First-principles data

CdCaO2 (P4/mmm) | HSE | computed smallest direct gap: 2.79 eV; vs experiment: Cd0.5Ca0.5O (alloy, Fm-3m): optical gap = 2.83 eV
HgCu3I3 (C2/m) | HSE | computed smallest direct gap: 3.07 eV